DFT results

MoRu2Ni2 intermetallic (I4mm), shear strain of +4.5% between the [001] and [110] directions by r2SCAN meta-GGA -> lowest optical phonon at the zone centre (negative if imaginary) 108.4 cm⁻¹
zirconium telluride (ZrTe2) (R-3m) by r2SCAN+D3(BJ) -> lowest optical phonon at the zone centre (negative if imaginary) 102.1 cm⁻¹
NaAgCdS2 (P3m1) by PET-OMat-S (machine-learned potential) -> lowest optical phonon at the zone centre (negative if imaginary) 36.34 cm⁻¹
PtSi2 (Fm-3m) by vdW-DF-C09 -> lowest optical phonon at the zone centre (negative if imaginary) 252.4 cm⁻¹
cadmium mercury sulfide (CdHgS2) (R3m) by r2SCAN meta-GGA -> lowest optical phonon at the zone centre (negative if imaginary) 20.43 cm⁻¹
Ba2Au3Pb (Pmm2) by DFT (PBEsol) -> lowest optical phonon at the zone centre (negative if imaginary) 35.14 cm⁻¹
Cd3Zn2S3Se2 (R3m) by r2SCAN meta-GGA -> lowest optical phonon at the zone centre (negative if imaginary) 28.81 cm⁻¹, mean lattice thermal conductivity at 300 K 8.732 W/(m K), lattice thermal conductivity across the c axis at 300 K 9.616 W/(m K), mean lattice thermal conductivity at 300 K with a single isotope of each element 9.078 W/(m K)
thallium barium tin telluride (Tl2BaSn2Te4) (C2/m), [010] axis strained uniaxially by +3% by DFT (PBEsol) -> lowest optical phonon at the zone centre (negative if imaginary) 20.92 cm⁻¹
In2Al2PBi3 (P3m1), fixed In2Al2PSb3 cell by PET-MAD-S 1.6 (machine-learned potential) -> lowest optical phonon at the zone centre (negative if imaginary) 18.04 cm⁻¹
SnFe3Ge2 (P6/mmm), -1.5% uniaxial strain along [11-20] by HSE06 hybrid DFT -> lowest optical phonon at the zone centre (negative if imaginary) 56.19 cm⁻¹
LiMgLaPd2 intermetallic (I-4m2), [100] axis strained uniaxially by -0.8% by DFT (PBEsol) -> lowest optical phonon at the zone centre (negative if imaginary) 81.25 cm⁻¹
cristobalite-type GeO2 (P41212), (110)-plane biaxial strain: +2% by DFT (PBEsol) -> lowest optical phonon at the zone centre (negative if imaginary) 67.13 cm⁻¹, mean electronic relative permittivity 2.939, long-wavelength refractive index (mean over directions) 1.714 [expt.: unstrained GeO2 (P42/mnm): electronic permittivity = 4.1 (in the basal plane); unstrained GeO2 (amorphous): refractive index = 1.607 (at 589 nm)]
InAl4P5 (R3m) by PET-OMAD-S (machine-learned potential) -> lowest optical phonon at the zone centre (negative if imaginary) 48.09 cm⁻¹
BiAs3S2Te4 (R3m) by PET-OMat-S+D3(BJ) (machine-learned potential) -> lowest optical phonon at the zone centre (negative if imaginary) -62.21 cm⁻¹
Pt3CuAl2 (P3m1) by r2SCAN meta-GGA -> lowest optical phonon at the zone centre (negative if imaginary) 33.43 cm⁻¹
SnS2 (Fd-3m) by r2SCAN meta-GGA -> lowest optical phonon at the zone centre (negative if imaginary) 63.66 cm⁻¹